| Compound | Space group | System | experimental value | Functional | Remark | Result |
|---|---|---|---|---|---|---|
| AlO₇Si₂Y | C2 | - | - | SG4 | - | electron effective mass m* 0.49 mₑ |
| In₂O₇Ti₂ | C2/m | -1% biaxial strain in the (001) plane | - | MACE-MPA-0 (machine-learned potential) | - | atomic volume 14.1 Å^3/atom |
| Br₆CsInSr | P312 | - | - | optB88-vdW | doubtful: it relaxed to a cell whose proportions differ from the given one's by over 8% | E_form -1.76 eV atom⁻¹ |
| ordered Ge₀.₅Si₀.₅S₂ | I4̄ | - | - | r²SCAN | - | E_form -0.59 eV atom⁻¹ |
| GaLi₂O₄Sc | P2/m | - | - | GGA-PBEsol | - | E_form -2.51 eV atom⁻¹ |
| H₆IrY | R3̄m | - | - | WC | - | harmonic average of the effective mass of holes over crystal directions 0.290 mₑ |
| α-O₄Sr₂V | I4/mmm | +2.4% biaxial strain in the (100) plane | O4Sr2V (I4/mmm): band gap 0.2 eV (film, optical conductivity) | AM05 | - | calculated bandgap 0.00 eV |
| CSi | Imm2 | at 2 GPa | - | GFN1-xTB (tight binding) | - | lowest zone-centre optic mode frequency (negative when imaginary) 293.3 cm⁻¹ |
| Cl₄In₂RbTl | P2/m | - | - | GW (G₀W₀@HSE06) | - | calculated minimum direct band gap 3.777 eV |
| AlMo₄Ru₃ | P4/mmm | - | - | r²SCAN | - | electronic DOS in a window of about ±0.2 eV centered on the Fermi energy 0.846 states/eV per atom |
| AgCuF₆ | P312 | +1.2% shear strain between [11-20] and [1-100] | - | r2SCAN+D4 | - | net magnetic moment μ 0.00 μ_B/atom |
| SrCa3Mg6Ga2 | R3m | - | - | vdW-DF | - | electronic DOS in a window of about ±0.4 eV centered on the Fermi energy 0.644 states/eV per atom |
| FeRe₃ScTi | R3m | - | - | MACE-MPA-0 (machine-learned potential) | - | compression modulus 233 GPa |
| Ti2Se3 | R-3c | - | - | GGA-PBEsol | - | E_form -1.17 eV atom⁻¹ |
| TaNbCu3Al3 | P4mm | -3% biaxial strain in the (001) plane | - | HSE | - | electronic DOS in a window of about ±0.2 eV centered on the Fermi energy 0.325 states/eV per atom; strain energy Es 21.00 meV per atom; avg. in-plane stress (+ = tension) -7.991 GPa |
| LuTaC2 | R-3m | - | - | r²SCAN | - | E_form -0.81 eV atom⁻¹ |
| ordered Sc₀.₅In₀.₅N | Pmm2 | - | - | PET-OMat-S (machine-learned potential) | - | E_form -0.82 eV atom⁻¹ |
| Hg₂MgSSe₂ | P3m1 | - | - | HSE | doubtful: it includes the strain energy of another functional's geometry | E_form -0.48 eV atom⁻¹ |
| As₄HgSc₄Se | R3m | +3% uniaxial strain along [11-20] | - | DFT-LDA | - | strain energy Es 1.069 meV per atom; tension-positive uniaxial stress 0.334 GPa |
| Al₄Ni₅Si | P4/mmm | - | - | r²SCAN | - | lowest zone-centre optic mode frequency (negative when imaginary) 96.44 cm⁻¹ |
| NbO₆Pb₂Sc | R3̄ | - | - | r²SCAN | - | atomic volume 13.4 Å^3/atom |
| C₃Mg₂ | C2/m | +2.4% uniaxial strain along [001] | - | GGA-PBEsol | - | atomic volume 10.8 Å^3/atom |
| Ra2SeF2 | I4/mmm | - | - | r²SCAN | doubtful | harmonic average of the effective mass of holes over crystal directions 0.932 mₑ |
| CdOSc₂Zr | P4/mmm | on the lattice of MgSc2ZrO | - | GGA-PBEsol | - | calculated bandgap 0.00 eV |
| FeRhCoSi | F-43m | - | - | r²SCAN | - | lowest zone-centre optic mode frequency (negative when imaginary) 218.4 cm⁻¹ |
| InB3P4 | Cm | - | - | r²SCAN | - | average P-site bond length (first coordination sphere) 2.021 Å |
| Al₂SrTe₄ | P4/nbm | - | - | GGA-PBEsol | - | E_form -0.82 eV atom⁻¹ |
| ZnAl2O4 spinel | Fd-3m | -2% biaxial strain in the (110) plane | - | r²SCAN | - | strain energy Es 10.23 meV per atom; avg. in-plane stress (+ = tension) -8.821 GPa |
| CrB-type ScSi | - | - | - | GGA-PBEsol | - | lowest zone-centre optic mode frequency (negative when imaginary) 187.5 cm⁻¹ |
| AuPd₆Pt | Fm3̄m | - | - | HSE | - | E_form -0.03 eV atom⁻¹ |
| ordered Cu₂Si₀.₅Ge₀.₅S₃ | Cm | on the lattice of Cu4SiGeSe6 | - | PET-OMat-S (machine-learned potential) | - | lowest zone-centre optic mode frequency (negative when imaginary) 23.38 cm⁻¹ |
| F₂OSeY₂ | R3̄m | - | - | GGA-PBEsol | - | Debye temperature from elastic constants 426.6 K |